Computed values

MACE-MPA-0 (machine-learned potential) run on ordered Hf0.75Ti0.25S0.25Se1.75, nanosheet finished: formation enthalpy = -1.32 eV per atom
LDA run on rhombohedral KBiF4 (R-3m) finished: formation enthalpy = -2.88 eV per atom
r²SCAN run on cubic CaFeH3 (Pm-3m) finished: atomic volume = 8.6 Å³ per atom
GGA-PBEsol run on monoclinic Sc3Al2InN6 (C2/m), biaxial ε_∥ = +3%, (001) plane finished: unit cell dimension a = 10.11 Å, cell length b = 4.514 Å, c lattice constant = 6.169 Å, crystal density = 4.870 g/cm^3, nearest-neighbor distance averaged over all atoms = 2.105 Å, shortest N–X distance (X in the first shell) = 2.015 Å
PET-OMat-S (machine-learned potential) run on NbZrO4 (P-4m2), +0.5% biaxial strain in the (100) plane finished: atomic volume = 11.3 Å³ per atom
GGA-PBEsol run on rhombohedral ordered MgZr0.5Ti0.5O3 (R3) finished: crystal density = 4.363 g/cm^3, nearest-neighbor distance averaged over all atoms = 1.989 Å, unit cell dimension a = 5.190 Å, c lattice constant = 13.88 Å, average Mg-site bond length (3 nearest neighbors) = 2.029 Å
PET-OMAD-S (machine-learned potential) run on Na2SiO3 (Cmc21), +2% biaxial strain in the (010) plane finished: atomic volume = 13.3 Å³ per atom [measured: unstrained Na2SiO3 (Cmc21): volume 12.58 Å³/atom (diffraction)]
r²SCAN run on RuWO5 (Amm2) (remark: doubtful: it includes the strain energy of another functional's geometry) finished: formation enthalpy = -1.71 eV per atom
r²SCAN run on trigonal ordered Mg0.5Zn0.5O (P3m1), P = 10 GPa finished: static relative permittivity = 6.5
GGA-PBEsol run on trigonal ordered Hg0.5Zn0.5Se0.5Te0.5 (P3m1) finished: formation enthalpy = -0.32 eV per atom
r2SCAN+rVV10 run on Mo3ReS4Se4 (P3m1) finished: density of electronic states g(E) within roughly 0.4 eV on either side of the Fermi level = 0.259 states/eV per atom
MACE-MPA-0 (machine-learned potential) run on monoclinic Au7Zn (P2/m) finished: G_VRH = 17.07 GPa, polycrystalline Young's modulus (Hill) = 48.99 GPa
r²SCAN run on Co (Im-3m) finished: magnetization M = 1.91 μB/atom [measured: saturation moment per atom 1.41 μB (bcc)]
GGA-PBE run on tetragonal Cr3Ni9Al4 (P4/mmm) finished: maximum local spin moment = 2.640 μB
GGA-PBE run on TiNbVSi6 (P2) finished: crystal density = 4.776 g/cm^3, nearest-neighbor distance averaged over all atoms = 2.531 Å, unit cell dimension a = 4.692 Å, cell length b = 6.517 Å, c lattice constant = 4.714 Å, ∠(a, c) of the conventional cell = 119.7 °
GGA-PBE run on TiSnS4, nanosheet, biaxially strained in plane by -3% (remark: without LO-TO splitting) finished: highest Γ-point phonon frequency = 375 cm^-1
r²SCAN run on Na2Mn2PAs (P4mm), spins alternating (110) planes (remark: doubtful: it includes the strain energy of another functional's geometry) finished: energy relative to the FM-initialized state = -363.2 meV per Mn atom
GGA-PBE run on rhombohedral TaGe2Sb (R3m), biaxial ε_∥ = +1%, (0001) plane finished: density of electronic states g(E) within roughly 0.2 eV on either side of the Fermi level = 0.565 states/eV per atom, mean Fermi speed = 3.512 10⁵ m/s, E_strained − E_unstrained = 1.240 meV atom⁻¹, average in-plane stress (tensile positive) = 1.004 GPa
r²SCAN run on Nb2RuFe (P4/mmm) (remark: doubtful: it includes the strain energy of another functional's geometry) finished: formation enthalpy = -0.14 eV per atom
GFN1-xTB (tight binding) run on alpha-tin finished: Vickers hardness H_V from an empirical formula = 2.573 GPa, longitudinal sound speed in the polycrystalline material = 3.773 km/s, transverse acoustic velocity v_T in polycrystalline form = 1.725 km/s, elastic-constant Debye temperature T_D = 177.9 K [measured: Debye temperature 210 K (gray, calorimetric, low-temperature limit); Sn (I41/amd): Vickers hardness 7.2 kgf/mm² (polycrystal, 99.8% Sn, cast), transverse speed of sound 1.67 km/s (293 K, isotropic solid); Sn (phase not stated): longitudinal speed of sound 3.32 km/s (plate (bulk) velocity)]
GGA-PBEsol run on tetragonal TiCo4Al8 (I4/mmm) finished: atomic volume = 13.3 Å³ per atom
rev-vdW-DF2 run on hexagonal boron phosphide (BP) (P6_3/mmc), +1% [1-100] uniaxial strain finished: average transverse strain = -0.132 %
LAK run on rock-salt hafnium nitride (Fm-3m) finished: total DOS at the Fermi energy = 0.308 states/eV per atom, mean Fermi speed = 10.88 10⁵ m/s
LAK run on rhombohedral PbCdZrTe4 (R3m) (remark: doubtful: it includes the strain energy of another functional's geometry) finished: formation enthalpy = -0.48 eV per atom
GGA-PBEsol run on rhombohedral HgGaTe2 (R-3m), fixed InGaTe2 cell finished: nearest-neighbor distance averaged over all atoms = 2.954 Å, average Hg-site bond length (6 nearest neighbors) = 3.077 Å
GGA-PBE run on orthorhombic Ru2NiAl3 (Pmmm) finished: atomic volume = 13.1 Å³ per atom
GGA-PBE run on monoclinic HfNbV2O8 (P2) finished: density of electronic states g(E) within roughly 0.4 eV on either side of the Fermi level = 0.442 states/eV per atom, spin polarisation near the Fermi level = 98.24 %, maximum local spin moment = 1.225 μB
GGA-PBEsol run on half-Heusler MnPtSn (F-43m), P = 6 GPa finished: density of electronic states g(E) within roughly 0.2 eV on either side of the Fermi level = 0.573 states/eV per atom, mean Fermi speed = 5.087 10⁵ m/s, spin polarisation near the Fermi level = -11.79 %, maximum local spin moment = 3.432 μB [measured: MnPtSn (cubic half-Heusler, F-43m) at ambient pressure: ordered moment 3.52 μB (for Mn, 2 K, powder neutron diffraction)]
r²SCAN run on monoclinic Ta2NbVO10 (Pm) finished: unit cell dimension a = 3.922 Å, cell length b = 3.780 Å, c lattice constant = 12.70 Å, crystal density = 5.870 g/cm^3, nearest-neighbor distance averaged over all atoms = 1.834 Å, ∠(a, c) of the conventional cell = 90.00 °
GFN1-xTB (tight binding) run on hexagonal Si2CGe (P-6m2), P = 2 GPa (remark: doubtful: it relaxed to a cell whose proportions differ from the given one's by over 8%) finished: atomic volume = 22.8 Å³ per atom
EAM (force field) run on rhombohedral CuAl3 (R-3m), biaxial ε_∥ = +0.5%, (11-20) plane finished: atomic volume = 14.5 Å³ per atom
HSE06@PBE run on H2Zn2SiO5 (Imm2) finished: calculated energy band gap = 5.25 eV